Calculated properties

ZrFePdSi2 (I-4m2) was studied in PBEsol (remark: doubtful: it includes the strain energy of another functional's geometry), where its heat of formation equals -0.7 eV atom⁻¹.
Within HSE06, a neutral tellurium-on-tin antisite defect in SnSb2Te4 (R-3m) (28-atom cell) (remark: doubtful: the moment doesn't fit the electron count, so bands are partly filled on this k-mesh) is found to have a calculated energy gap between occupied and unoccupied states of 0.000 eV, a net μ_spin per cell of 0.748 Bohr magnetons and a max. atomic spin moment ms of 0.188 Bohr magnetons.
Within rev-vdW-DF2, a neutral Se vacancy in PdSeS (P21/c) (24-atom cell) is found to have a mean outward relaxation of the nearest neighbours around the defect of -0.215 angstrom and a max. displacement of host atoms of 0.595 angstrom.
Within PBEsol, a sheet of FeSe (P4/nmm) (3 layers) (remark: doubtful) is found to have a work function of 4.4 eV. Experimentally, FeSe (P4/nmm) has a work function of 5.05 eV (on the (001) face, by laser photoemission, on a cleaved crystal).
Within PBEsol, a neutral carbon-on-nitrogen antisite defect (next to 5 Hf and 1 Ti) in Hf3TiC2N2 (P4mm) (32-atom cell) is found to have a near-Fermi-level density of states (DOS, window half-width ≈ 0.4 eV) of 0.232 states/eV per atom.
Within WC, BaCaLi2Zn2 (Amm2) is found to have a calculated band gap of 0.0 eV.
A neutral zinc vacancy defect (site 1 of 3) in MgZn3O4 (P3m1) (32-atom cell) was studied in r2SCAN (remark: doubtful: the moment doesn't fit the electron count, so bands are partly filled on this k-mesh), where its net μ_spin per cell equals 1.75 Bohr magnetons and its max. atomic spin moment ms equals 0.413 Bohr magnetons.
A (0001)-oriented surface of quartz-type GeO2 (17.1 Å film) was studied in PBEsol (remark: doubtful), where its mean distance to the closest neighbouring atom equals 1.764 angstrom and its shortest interatomic distance equals 1.754 angstrom.